Simulation summary

chalcopyrite CuAlS$_2$ (space group I$\bar{4}$2d), +4.5% uniaxial strain along [100], other dimensions held
functional: PBE+D3(BJ)
calculated minimum direct band gap: 1.257 eV
observed: unstrained CuAlS2 (chalcopyrite, I-42d): band gap 3.5 eV (298 K)

Cs$_2$TeSe$_2$ (space group Cmc2$_1$), +1.6% uniaxial strain along [010]
functional: DFT-LDA
calculated minimum direct band gap: 0.765 eV

Na$_2$AgI$_3$ (space group P$\bar{3}$m1), +0.8% biaxial strain in the (0001) plane
functional: HSE06@PBE
calculated minimum direct band gap: 3.596 eV

rutile (TiO$_2$), -2.4% uniaxial strain along [001]
functional: GFN1-xTB (tight binding)
calculated minimum direct band gap: 1.541 eV
observed: unstrained TiO2 (rutile, P42/mnm): smallest direct gap 3.2 eV

SnSi$_7$C$_8$ (space group P3m1)
functional: HSE06@PBE
calculated minimum direct band gap: 3.534 eV

Mg2GeSiO6 (space group Cc), +2.4% biaxial strain in the (010) plane
functional: HSE06@PBE
calculated minimum direct band gap: 5.314 eV

La$_2$ScAlO$_6$ (space group P4/mmm)
functional: r2SCAN meta-GGA
calculated minimum direct band gap: 3.478 eV

HfZrO$_4$ (space group Pc)
functional: GLLB-SC
calculated minimum direct band gap: 6.861 eV

GeSi$_2$O$_6$ (space group C222), +0.8% biaxial strain in the (001) plane
functional: DFT (PBEsol)
calculated minimum direct band gap: 4.710 eV

CsCl-type CsBr (space group Pm-3m), -2.4% biaxial strain in the (110) plane
functional: HSE06@PBE
calculated minimum direct band gap: 5.799 eV
observed: unstrained CsBr (CsCl type, Pm-3m): band gap 7.3 eV (mostly low-temperature values)

half-Heusler TiNiSn (space group F$\bar{4}$3m), +0.75% biaxial strain in the (001) plane
functional: GW (G0W0 from PBE)
calculated minimum direct band gap: 1.547 eV

LuOBr (space group P4/nmm)
functional: LAK
calculated minimum direct band gap: 5.108 eV

HfS2, sheet
functional: HSE06 hybrid DFT
calculated minimum direct band gap: 3.013 eV

BaCaZr$_2$O$_6$ (space group Cmmm)
functional: revPBE
calculated minimum direct band gap: 3.357 eV

BaSrHf2O6 (space group Fm-3m)
functional: DFT-LDA
calculated minimum direct band gap: 3.604 eV

Zn$_2$STe (space group P3m1), -2.25% uniaxial strain along [1-100]
functional: HSE06@PBE
calculated minimum direct band gap: 0.938 eV

SnSi$_3$O$_8$ (space group C2)
functional: HSE06 hybrid DFT
calculated minimum direct band gap: 5.411 eV

Al$_3$GaSb$_4$ (space group P$\bar{4}$3m), +1% biaxial strain in the (001) plane
functional: HSE06@PBE
calculated minimum direct band gap: 1.185 eV

γ-GaSe (space group R3m)
functional: HSE06@PBE
calculated minimum direct band gap: 1.396 eV
observed: band gap 2.0 eV

GaAs
functional: AM05
calculated minimum direct band gap: 0.316 eV
observed: band gap 1.42 eV (zincblende, 297 K, earlier measurement quoted from literature)

BaSrZr$_2$O$_6$ (space group P4/mmm)
functional: BLYP
calculated minimum direct band gap: 3.624 eV

MgZnSe2 (space group R3m)
functional: DFT-LDA
calculated minimum direct band gap: 1.312 eV

BaS2 (space group Cmcm)
functional: DFT (PBEsol)
calculated minimum direct band gap: 1.808 eV

KBiHf$_2$O$_6$ (space group Amm2), +2.4% biaxial strain in the (001) plane
functional: HSE06 hybrid DFT
calculated minimum direct band gap: 4.992 eV